Simulation summary

EAM (force field) gives FePd6Pt [No. 63] (remark: without LO-TO splitting) a highest Γ-point phonon frequency of 224 cm-1.
PET-OMat-S (machine-learned potential) predicts that ZrTiSi2 [Pmc21] (remark: without LO-TO splitting) has a highest Γ-point phonon frequency of 416 cm-1.
MACE-MPA-0 (machine-learned potential) gives HfO4Zr [No. 166] (at p = 4.5 GPa) (remark: without LO-TO splitting) a highest Γ-point phonon frequency of 588 cm-1.
DFT (PBEsol) predicts that CaF2 [No. 225] (remark: without LO-TO splitting) has a highest Γ-point phonon frequency of 319 cm-1. Measurements on it find a highest zone-centre phonon of 320 cm⁻¹ (fluorite, Raman spectroscopy).
PET-OMAD-S (machine-learned potential) predicts that TiS [P-6m2] (+2% uniaxial strain along [0001]) (remark: without LO-TO splitting) has a highest Γ-point phonon frequency of 383 cm-1.
DFT (PBE) predicts that Mg3O4Zn [No. 47] (remark: without LO-TO splitting) has a highest Γ-point phonon frequency of 554 cm-1.
SevenNet-l3i5 (machine-learned potential) gives Mg2GeCoO4 [R3m] (remark: without LO-TO splitting) a highest Γ-point phonon frequency of 610 cm-1.
SevenNet-0 (machine-learned potential) gives O6Pb2TiZr [No. 123] (remark: without LO-TO splitting) a highest Γ-point phonon frequency of 713 cm-1.
DFT (PBE) predicts that alpha-quartz O2Si (remark: without LO-TO splitting) has a highest Γ-point phonon frequency of 1137 cm-1. In the lab, it shows a highest zone-centre phonon of 1157 cm⁻¹ (1.5 K, infrared reflectivity fit).
MACE-MPA-0 (machine-learned potential) predicts that Ta2Nb5P7 [C2/m] (remark: without LO-TO splitting) has a highest Γ-point phonon frequency of 350 cm-1.
DFT (PBEsol) gives LaCu2 [P6/mmm] (remark: without LO-TO splitting) a highest Γ-point phonon frequency of 212 cm-1.
DFT (PBE) gives O3RbTa [No. 38] (remark: without LO-TO splitting) a highest Γ-point phonon frequency of 538 cm-1.
DFT (PBEsol) gives Ge2Ta [No. 139] (under uniaxial strain of +3% in the [100] direction) (remark: without LO-TO splitting) a highest Γ-point phonon frequency of 226 cm-1.
PET-OMAD-S (machine-learned potential) predicts that HgMgSnSe2S2 [C2] (remark: without LO-TO splitting) has a highest Γ-point phonon frequency of 336 cm-1.
MACE-MPA-0 (machine-learned potential) gives Hg2S3SeZn2 [No. 156] (remark: without LO-TO splitting) a highest Γ-point phonon frequency of 293 cm-1.
SevenNet-0 (machine-learned potential) predicts that BiO6RuSc2 [No. 146] (remark: without LO-TO splitting) has a highest Γ-point phonon frequency of 546 cm-1.
PBE+rVV10L gives hcp Ge (remark: without LO-TO splitting) a highest Γ-point phonon frequency of 126 cm-1. In experiments on Ge (P63/mmc), the highest zone-centre phonon is 299.4 cm⁻¹ (nanostructure, doped, polarised micro-Raman at room temperature).
DFT-LDA predicts that rhombohedral Bi2Se3 [R-3m] (remark: without LO-TO splitting) has a highest Γ-point phonon frequency of 180 cm-1. Measurements on it find a highest zone-centre phonon of 180 cm⁻¹ (bulk A1g(2) mode, cooled in He-flow cryostat, Raman scattering).
DFT (PBE) gives O6Si2Ti [No. 21] (under uniaxial strain of -2.4% in the [010] direction) (remark: without LO-TO splitting) a highest Γ-point phonon frequency of 1131 cm-1.
DFT (PBE) predicts that K2NbO6Ta [No. 123] (under uniaxial strain of -1.2% in the [001] direction) (remark: without LO-TO splitting) has a highest Γ-point phonon frequency of 833 cm-1.
MACE-MPA-0+D3(BJ) (machine-learned potential) predicts that PtS4Sn [No. 164] (remark: without LO-TO splitting) has a highest Γ-point phonon frequency of 337 cm-1.
r2SCAN meta-GGA predicts that CrCuS2 [No. 160] (biaxially strained by +2% in the (0001) plane) (remark: without LO-TO splitting) has a highest Γ-point phonon frequency of 399 cm-1.
PBEsol+D3 gives CdHgS2 [Pmn21] (remark: without LO-TO splitting) a highest Γ-point phonon frequency of 310 cm-1.
MACE-MPA-0 (machine-learned potential) predicts that hcp Ni (under uniaxial strain of +0.8% in the [1-100] direction) (remark: without LO-TO splitting) has a highest Γ-point phonon frequency of 284 cm-1.